Crystal & Space group & Functional & Shear modulus μ [GPa] & Young's modulus E [GPa] & experimental value \\
\hline
B$_{4}$Fe$_{2}$Mo & Immm, #71 & r2SCAN & 193 & 465 & Young's modulus = 404 GPa (nanoindentation) \\
GaMnSi & I4/mmm, #139 & r2SCAN & 89 & 223 & - \\
Sr7Cu16ZnO24 & Cm & r2SCAN+U & 46 & 121 & - \\
LiPdPt$_{6}$ & Fm$\bar{3}$m, #225 & r2SCAN & 83 & 223 & - \\
CdGaSbTe & R3m, #160 & r2SCAN+rVV10 & 23 & 58 & - \\
AsCu$_{3}$Te$_{4}$ & I$\bar{4}$2m, #121 & r2SCAN+rVV10 & 22 & 59 & - \\
B$_{4}$Co$_{5}$Mg$_{2}$ & Fmmm, #69 & r2SCAN & 102 & 258 & - \\
hexagonal GST-124 & - & r2SCAN+D4 & 22.6 & 54.4 & - \\
AlSi$_{2}$Tm$_{2}$ & Immm, #71 & r2SCAN & 66 & 162 & - \\
B$_{6}$F$_{2}$O$_{11}$Sr$_{3}$ & P2$_{1}$, #4 & r2SCAN & 49 & 125 & - \\
Pb1 Tb2 Te4 & P2/m & r2SCAN+rVV10 & 24 & 59 & - \\
IrNiZr & Imma, #74 & r2SCAN & 97 & 254 & - \\
BaO$_{10}$V$_{4}$ & P$\bar{1}$, #2 & r2SCAN+U & 42 & 110 & - \\
MoRu2 & C2/m & r2SCAN & 147 & 380 & - \\
Zn4Te3Se & P-43m & r2SCAN & 26 & 67 & - \\
AgAlSc$_{4}$Si$_{4}$ & P4/m, #83 & r2SCAN & 75 & 181 & - \\